Crystal, Space group, Case, Theory, Remark, Result, expt.
trigonal Mg2CdPAs, P3m1, -, PBEsol+D3, doubtful: it includes the strain energy of another functional's geometry, formation energy -0.45 eV/atom, -
ScNb2VB4, P1, P1 order with 59% unlike pairs, vdW-DF-cx, doubtful: it includes the strain energy of another functional's geometry, formation energy -0.72 eV/atom, -
orthorhombic ordered W0.25Mo0.75S2, Imm2, -, PBE+D3(BJ), doubtful, conduction-band effective mass 0.58 m_e, -
B2 YRh, -, -, PET-OMAD-S (machine-learned potential), -, cell volume per atom 19.3 Å3/atom, volume 19.77 Å³/atom (diffraction)